Calculated properties

## LaScAl2O6 in Imm2
HSE06 results
calculated smallest direct gap: 5.523 eV

## orthorhombic Pt3PdSi2 in No. 21
PBE results
bulk modulus: 194 GPa

## tetragonal Ga2Sc2PN3 in No. 139
PBE results
energy of formation: -0.66 eV/atom

## rosiaite-type lead metaantimonate(11-20) slab, 8.1-Å-thick slab
CHGNet 0.3.0 (machine-learned potential) results
surface energy: 0.76 J/m2

## tetragonal MgSc2Ga2 in No. 127, neutral native Ga interstitial, 30-atom cell, chemical potentials of the pure elements
MS2 results
remark: doubtful: it includes the strain energy of another functional's geometry
defect formation energy: 0.66 eV

## dhcp aluminum(0001) slab, 16.5-Å-thick slab
SCAN results
work function: 4.09 eV
lab value: Al (Fm-3m): work function = 4.24 eV (298 K, contact potential difference)

## monoclinic ordered PbSe0.8Te0.2 in No. 12
PET-OMat-S (machine-learned potential) results
remark: without LO-TO splitting
top optical phonon: 128 cm-1

## tetragonal LiCu2P2 in No. 139
PBEsol results
density of states within about 0.4 eV of the Fermi level: 0.198 states/eV per atom

## rhombohedral ordered Cd0.5Zn0.5Se0.25Te0.75(11-20) slab in No. 160, 11.1-Å-thick slab
Stillinger-Weber (force field) results
surface energy: 0.68 J/m2

## Heusler VCo2Si(110) slab, 8.0-Å-thick slab
PBE results
density of states within about 0.2 eV of the Fermi level: 0.770 states/eV per atom
largest spin moment on one atom: 0.953 μB

## rhombohedral sodium bismuth sulfide(11-20) slab in No. 166, 6.0-Å-thick slab
PBE+D3 results
surface energy: 0.88 J/m2

## monoclinic ordered Sn0.5Ge0.5O2(010) slab in No. 14, 9.3-Å-thick slab
SCAN results
remark: doubtful: it includes the strain energy of another functional's geometry
surface energy: 1.36 J/m2

## monoclinic ordered Ge0.5Si0.5O2 in No. 4, neutral O vacancy (site 2 of 4), periodic cell with 24 atoms
HSE06@PBE results
calculated widest gap near the Fermi level: 5.577 eV
calculated gap between filled and empty levels: 5.577 eV

## Na2TaNbO6 in P4/mmm
MACE-MPA-0 (machine-learned potential) results
volume: 12.8 Å³/atom

## monoclinic indium(III) oxide in No. 12
PBE results
lattice constant a: 13.30 Å
lattice constant b: 3.425 Å
lattice constant c: 6.550 Å
density: 6.384 g/cm³
mean distance to the nearest neighbour: 2.088 Å
β of the conventional cell: 104.5 °
lab value: In2O3 (bixbyite, Ia-3): density = 7.12 g/cm³ (theoretical density from X-ray cell)

## hexagonal RuIr in No. 187
PBEsol results
volume: 13.7 Å³/atom

## trigonal ordered MoS0.5Te1.5 in No. 164, P incorporated on the S sublattice, 16.7% P doping
HSE06 results
remark: doubtful: the step to a band edge, which was taken from another method's bands, may not hold here
calculated gap between filled and empty levels: 0.000 eV

## trigonal In3P2As in No. 156, neutral As vacancy, 24-atom cell, chemical potentials of the pure elements
PBEsol results
remark: doubtful
defect formation energy: 2.29 eV

## GaSc2AlO6 in R3
PBE results
volume: 10.6 Å³/atom

## orthorhombic ordered AlTa0.25Nb0.75O4 in No. 71, neutral Al vacancy (site 2 of 2), 24-atom cell, chemical potentials of the pure elements
r2SCAN results
defect formation energy: 13.09 eV

## rhombohedral ordered Ga0.5Al1.5O3 in No. 146, neutral Ga antisite on the Al site (site 2 of 3), periodic cell with 40 atoms
r2SCAN results
calculated widest gap near the Fermi level: 5.121 eV
calculated gap between filled and empty levels: 5.121 eV
lab value: Ga0.5Al1.5O3 (alloy, R-3c): band gap = 7.88 eV (film, XPS energy-loss onset)

## monoclinic ordered InAlSe0.5S2.5 in No. 5
PBEsol results
energy of formation: -0.78 eV/atom

## tetragonal lanthanum niobate(001) slab in No. 88, 5.9-Å-thick slab
LDA results
remark: doubtful: it includes the strain energy of another functional's geometry
surface energy: 0.87 J/m2

## rhombohedral ordered AlP0.5As0.5 in No. 160, Zn incorporated on the Al sublattice (next to 4 As), site fraction 1/16
HSEsol results
calculated widest gap near the Fermi level: 1.587 eV
calculated gap between filled and empty levels: 0.000 eV